Relaxed structures from a DFT study of Ni on Ba's site in BaTiO3 (P4mm)

They can include metastable forms and reference structures, such as a clean host or a free molecule. Learned potentials proposed many of the starting structures, and made any amorphous part.

A periodic cell (Ba11NiO36Ti12), relaxed in DD-RSH-CAM with forces of up to 0.19 eV/Å left:
60
Lattice="-3.972 -7.944 -4.1134 3.972 -7.944 4.1134 -7.944 3.972 4.1134" pbc="T T T"
Ti -5.901 -6.02 -2.195
O -1.961 -11.952 -1.973
O -3.959 -9.96 -1.967
O -5.982 -7.931 -1.965
O -1.946 -7.945 -1.968
O -7.976 -5.935 -1.971
O -3.959 -5.92 -1.964
O -1.956 -3.928 -1.985
Ba -0.027 -11.95 -0.023
Ba -3.979 -7.953 -0.038
Ba -7.984 -3.984 -0.035
Ba -3.984 -3.974 -0.022
O -1.976 -5.976 0.148
O -5.967 -1.967 0.149
O -2.024 -2.022 0.139
O -2.041 -13.849 0.183
O -5.965 -9.937 0.229
O -1.995 -9.926 0.185
O -9.885 -6.016 0.177
O -5.969 -5.982 0.171
Ti -6.037 -5.959 1.945
Ti -2.023 -5.985 1.923
Ti -10.018 -5.898 1.913
Ti -9.986 -2.054 1.917
Ti -6.005 -1.985 1.927
Ti -1.965 -1.942 1.874
Ti -2 -9.959 1.96
Ti -5.932 -9.891 2.004
O -1.969 -11.878 2.149
O -3.987 -9.951 2.144
O 0.03 -9.896 2.124
O -5.985 -7.964 2.149
O -1.983 -7.933 2.136
O -7.906 -5.958 2.137
O -3.941 -5.977 2.106
O 0.041 -5.996 2.124
O -5.959 -3.97 2.099
O -1.954 -3.981 2.107
O -7.904 -1.99 2.128
O -3.957 -1.965 2.105
O -5.989 0.022 2.129
O -6.07 -11.916 2.242
O -7.93 -10.048 2.239
O 2.111 -7.939 2.229
Ba -3.96 -3.958 3.833
Ba -3.971 -7.924 4.087
Ba 0.037 -7.945 4.082
Ba -7.946 -3.978 4.086
Ba -0.011 -3.97 4.084
Ba -7.967 0.029 4.078
Ba -3.984 -0.021 4.077
O -5.905 -9.878 4.291
O -5.939 -5.939 4.293
O -1.986 -5.94 4.313
O -5.939 -1.999 4.3
Ti -5.995 -6.004 6.089
Ti -1.931 -5.995 6.099
Ti -6.012 -1.936 6.091
O -3.964 -5.842 6.335
Ni -3.97 -3.975 6.634

A periodic cell (Ba11NiO36Ti12, net moment 2 μB), relaxed in DD-RSH-CAM with forces of up to 0.15 eV/Å left:
60
Lattice="-3.972 -7.944 -4.1134 3.972 -7.944 4.1134 -7.944 3.972 4.1134" pbc="T T T"
Ti -5.903 -6.028 -2.197
O -1.973 -11.936 -1.986
O -3.957 -9.948 -1.962
O -5.981 -7.927 -1.966
O -1.951 -7.943 -1.962
O -7.98 -5.938 -1.983
O -3.965 -5.931 -1.968
O -1.974 -3.946 -1.997
Ba -3.984 -7.948 -0.029
Ba -7.978 -3.984 -0.047
Ba -3.99 -3.975 -0.025
O -1.98 -5.97 0.148
O -5.959 -1.977 0.149
O -2.009 -2.004 0.137
O -2.019 -13.873 0.173
O -5.968 -9.921 0.208
O -1.994 -9.925 0.177
O -9.911 -5.984 0.167
O -5.961 -5.969 0.169
Ti -2.03 -5.98 1.931
Ti -10.032 -5.899 1.913
Ti -6.035 -5.949 1.949
Ti -9.993 -2.055 1.916
Ti -6.003 -1.993 1.932
Ti -1.984 -1.955 1.886
Ti -1.998 -9.965 1.956
Ti -5.947 -9.881 1.982
O -1.971 -11.878 2.132
O -3.987 -9.948 2.137
O 0.032 -9.902 2.117
O -5.964 -7.954 2.141
O -1.98 -7.93 2.13
O -7.9 -5.955 2.126
O -3.929 -5.959 2.112
O 0.052 -5.989 2.121
O -5.943 -3.968 2.113
O -1.958 -3.971 2.11
O -7.905 -1.991 2.119
O -3.944 -1.977 2.106
O -5.969 0.011 2.124
O -6.079 -11.918 2.187
O -7.927 -9.974 2.232
Ba -3.959 -3.959 3.932
Ba -7.97 -7.965 4.079
Ba -3.968 -7.936 4.082
Ba 0.033 -7.95 4.064
Ba -7.942 -3.976 4.094
Ba -0.02 -3.972 4.086
Ba -7.972 0.017 4.074
Ba -3.983 -0.006 4.076
O -5.926 -9.908 4.283
O -5.935 -5.954 4.275
O -1.989 -5.955 4.292
O -5.932 -1.984 4.279
Ti -5.985 -6.021 6.068
Ti -1.942 -6.009 6.076
Ti -6.005 -1.926 6.07
O -3.969 -5.917 6.327
O -5.821 -3.967 6.288
Ni -3.973 -3.98 6.963

A periodic cell (Ba11NiO36Ti12, charge -1, net moment 1 μB), relaxed in DD-RSH-CAM with forces of up to 0.13 eV/Å left:
60
Lattice="-3.972 -7.944 -4.1134 3.972 -7.944 4.1134 -7.944 3.972 4.1134" pbc="T T T"
Ti -5.939 -6.016 -2.194
O -1.981 -11.917 -1.971
O -3.955 -9.953 -1.96
O -5.966 -7.943 -1.96
O -1.943 -7.944 -1.954
O -7.918 -5.967 -1.968
O -3.951 -5.933 -1.959
O -1.979 -3.958 -1.98
Ba -0.021 -11.936 -0.02
Ba -3.982 -7.954 -0.025
Ba -7.964 -3.987 -0.019
Ba -3.983 -3.979 -0.023
O -2.004 -2.015 0.135
O -2.024 -13.863 0.171
O -5.944 -9.926 0.243
O -1.988 -9.921 0.193
O -9.885 -6.002 0.164
O -5.947 -5.977 0.187
O -1.974 -5.972 0.162
O -5.945 -1.977 0.161
Ti -2 -5.965 1.941
Ti -10.009 -5.912 1.912
Ti -10.008 -2.047 1.913
Ti -5.991 -1.984 1.948
Ti -1.957 -1.935 1.88
Ti -2.011 -9.952 1.977
Ti -5.972 -9.93 2.021
Ti -6.008 -5.978 1.966
O -1.973 -11.896 2.143
O 0.028 -9.929 2.135
O -1.962 -7.923 2.145
O -7.906 -5.958 2.141
O -3.93 -5.962 2.131
O 0.025 -5.959 2.132
O -5.937 -3.964 2.129
O -1.958 -3.971 2.119
O -7.892 -1.988 2.13
O -3.929 -1.979 2.118
O -5.936 -0.002 2.143
O -5.915 -11.913 2.185
O -7.921 -9.906 2.177
O -3.944 -9.921 2.158
O -5.938 -7.93 2.164
O 1.986 -7.934 2.168
Ba -3.957 -3.96 3.938
Ba -3.971 -7.928 4.108
Ba 0.026 -7.944 4.081
Ba -7.93 -3.979 4.098
Ba -0.015 -3.969 4.094
Ba -7.955 0.014 4.077
Ba -3.971 -0.022 4.098
O -5.914 -9.894 4.276
O -5.94 -5.947 4.301
O -1.968 -5.949 4.325
O -5.938 -1.987 4.309
Ti -5.981 -5.98 6.099
Ti -1.974 -5.971 6.111
Ti -5.987 -1.965 6.103
O -3.939 -5.981 6.275
Ni -3.955 -3.975 6.816

A periodic cell (Ba11NiO36Ti12, charge -2), relaxed in DD-RSH-CAM with forces of up to 0.20 eV/Å left:
60
Lattice="-3.972 -7.944 -4.1134 3.972 -7.944 4.1134 -7.944 3.972 4.1134" pbc="T T T"
Ti -5.915 -5.978 -2.169
O -1.946 -11.961 -1.972
O -5.972 -7.949 -1.958
O -1.932 -7.946 -1.964
O -7.986 -5.942 -1.96
O -1.942 -3.925 -1.982
O -3.93 -9.965 -1.945
O -3.919 -5.928 -1.95
Ba -3.964 -7.946 -0.063
Ba -0.013 -11.949 -0.006
Ba -7.973 -3.982 -0.014
Ba -3.963 -3.98 -0.021
O -1.974 -5.969 0.147
O -5.963 -1.967 0.135
O -2.029 -2.026 0.136
O -2.048 -13.839 0.165
O -5.967 -9.943 0.218
O -1.992 -9.927 0.176
O -9.864 -6.019 0.175
O -5.97 -5.978 0.157
Ti -9.974 -5.902 1.94
Ti -9.976 -2.049 1.938
Ti -5.979 -1.99 1.945
Ti -1.948 -1.934 1.902
Ti -5.903 -9.892 2.019
Ti -1.986 -9.945 1.993
Ti -5.993 -5.967 1.957
Ti -1.998 -5.99 1.951
O -1.96 -11.908 2.148
O 0.054 -9.898 2.135
O -5.994 -7.969 2.141
O -1.983 -7.929 2.134
O -3.984 -5.977 2.119
O 0.048 -5.995 2.134
O -5.967 -3.969 2.086
O -1.955 -3.978 2.108
O -3.988 -1.958 2.118
O -5.994 0.025 2.121
O -6.068 -11.923 2.244
O -4.01 -9.953 2.152
O 2.12 -7.942 2.228
O -7.919 -5.96 2.17
O -7.898 -1.986 2.157
O -7.937 -10.061 2.269
Ba -3.95 -3.951 3.835
Ba -3.961 -7.922 4.108
Ba 0.07 -7.939 4.107
Ba -7.931 -3.975 4.098
Ba 0.001 -3.965 4.095
Ba -7.95 0.036 4.098
Ba -3.97 -0.023 4.098
O -5.891 -9.872 4.282
O -5.929 -5.933 4.288
O -1.989 -5.935 4.302
O -5.927 -2.001 4.304
Ti -5.994 -6.003 6.113
Ti -1.923 -6 6.114
Ti -5.997 -1.936 6.122
O -3.963 -5.841 6.359
Ni -3.966 -3.985 6.629

A periodic cell (Ba11NiO36Ti12, charge -2, net moment 2 μB), relaxed in DD-RSH-CAM with forces of up to 0.25 eV/Å left:
60
Lattice="-3.972 -7.944 -4.1134 3.972 -7.944 4.1134 -7.944 3.972 4.1134" pbc="T T T"
Ti -5.885 -5.991 -2.194
O -1.916 -11.971 -1.974
O -1.916 -7.933 -1.959
O -7.992 -5.948 -1.989
O -3.908 -5.929 -1.964
O -3.853 -9.965 -1.947
O -5.983 -7.841 -1.922
Ba -3.972 -7.941 -0.052
Ba -7.968 -3.999 -0.028
Ba -3.97 -3.983 -0.022
Ba -0.013 -3.927 -0.013
O -2.004 -13.875 0.144
O -1.964 -9.93 0.116
O -1.976 -5.965 0.14
O -5.982 -1.978 0.112
O -2.002 -2.031 0.081
O -5.972 -9.943 0.159
O -9.864 -6.007 0.186
O -5.955 -5.966 0.199
Ti -2.008 -5.964 1.941
Ti -9.954 -2.043 1.92
Ti -5.973 -1.993 1.928
Ti -1.957 -1.951 1.93
Ti 1.94 -9.978 2.026
Ti -5.908 -9.904 1.972
Ti -1.98 -9.936 1.997
Ti -6.004 -5.959 1.973
Ti -9.993 -5.902 1.972
O -4.075 -9.949 2.122
O 0.103 -9.923 2.127
O -5.996 -7.973 2.142
O -3.978 -5.97 2.125
O 0.051 -5.969 2.127
O -1.974 -4.061 2.137
O -5.964 -3.966 2.114
O -7.923 -1.986 2.131
O -4.095 -1.954 2.112
O -9.863 0.023 2.122
O -6.018 0.03 2.125
O -1.974 -12.02 2.155
O -6.01 -11.911 2.242
O 2.053 -7.931 2.227
O -1.972 -7.849 2.154
O -7.88 -5.958 2.163
Ba -3.965 -3.967 3.936
Ba -7.948 -7.962 4.096
Ba -3.974 -7.918 4.092
Ba 0.06 -7.946 4.092
Ba -7.936 -3.981 4.104
Ba 0.015 -3.968 4.087
Ba -3.967 0.007 4.088
O -5.919 -9.896 4.272
O -5.917 -5.94 4.294
O -1.983 -5.936 4.312
O -5.951 -1.995 4.289
Ti -1.927 -5.987 6.098
Ti -6.007 -1.947 6.093
O -3.941 -5.821 6.311
O -3.969 -2.121 6.299
Ni -3.975 -3.972 6.965
